First-principles data

| Crystal | Symmetry | Functional | Remark | Magnetic moment [μB per atom] | experiment |
|---|---|---|---|---|---|
| monoclinic CdHg₂S₃ | C2 | DFT (r2SCAN) | - | 0.00 | - |
| rhombohedral In₆Se₇ | R3̄m | DFT (r2SCAN) | - | 0.00 | - |
| CrHfSbO6 | P-31c | r2SCAN+U | - | 0.00 | - |
| rhombohedral AsSbSeTe₂ | R3m | r2SCAN+rVV10 | - | 0.00 | - |
| trigonal F₂GeO | P3₁21 | hybrid DFT (HSE06) | - | 0.00 | - |
| orthorhombic RuSe₈Ta₃ | Imm2 | vdW-DF3-opt2 | - | 0.00 | - |
| cubic quadruple perovskite LaMn₇O₁₂ | - | DFT (r2SCAN) | - | 1.40 | LaMn7O12 (C2/m): net moment = 0.2 μB/atom (a remanent moment, at a low temperature, by magnetisation measurements, on a polycrystal) |
| rhombohedral OsRu₃Si₄ | R3̄m | DFT (r2SCAN) | - | 0.00 | - |
| orthorhombic CaLaN₂Ni | Pnma | DFT (r2SCAN) | the magnetic order is undecided | 0.00 | - |
| Li5Al3B2Te10 | I-42d | B3LYP | - | 0.00 | - |
| BiCrMoO6 | Pna21 | r2SCAN+U | - | 0.00 | - |
| orthorhombic GaPt₅Zn₄ | Cmmm | optB86b-vdW | - | 0.00 | - |
| trigonal CdSbTeY | P3m1 | hybrid DFT (HSE06) | - | 0.00 | - |
| IrOs2O6 | P42/mnm | DFT (PBEsol) | - | 0.00 | - |
| tetragonal Si₁₀Ta₂W₃ | I4/mmm | r2SCAN+rVV10 | - | 0.00 | - |
| tetragonal Hf₂Nb₇TcV₂ | P4/mmm | DFT (r2SCAN) | - | 0.00 | - |
| orthorhombic Cl₂Zn | Ibam | HSE06+D3 | - | 0.00 | - |
| tetragonal Be₂CoSi₃ | I4cm | DFT (r2SCAN) | - | 0.00 | - |
| AlTeBr | Pbca | HSE06+D3 | - | 0.00 | - |
| orthorhombic NOTi₃ | Imm2 | DFT (r2SCAN) | - | 0.00 | - |
| AgMg2InTe4 | I-42m | r2SCAN+rVV10 | - | 0.00 | - |
| Y6Al2O | Fm-3m | DFT (r2SCAN) | - | 0.00 | - |
| tetragonal ordered Ga₀.₆₂₅Al₀.₃₇₅As | P4̄ | HSEsol | - | 0.00 | - |
| monoclinic KSSbSe | Cc | r2SCAN+rVV10 | - | 0.00 | - |
| Pd2B | Pbcn | DFT (r2SCAN) | - | 0.00 | - |
| tetragonal AuCo₃Fe₈ | P4/mmm | DFT (r2SCAN) | the magnetic order is undecided | 0.00 | - |
| hexagonal Cr₃KTe₃ | P6₃/m | DFT (r2SCAN) | - | 0.00 | - |
| tetragonal Ba₂BiH₂ | I4/mmm | r2SCAN+rVV10 | - | 0.00 | - |
| SrBi4Ta2O11Te | Pmc21 | DFT (r2SCAN) | - | 0.00 | - |
| hexagonal GeMnTi | P6̄2m | revTPSS | - | 0.00 | - |
| rhombohedral Bi₄CuIr₇Se₁₁Sn | R3 | r2SCAN+rVV10 | - | 0.00 | - |
| tetragonal GeScSe | P4/nmm | DFT (PBEsol) | - | 0.00 | - |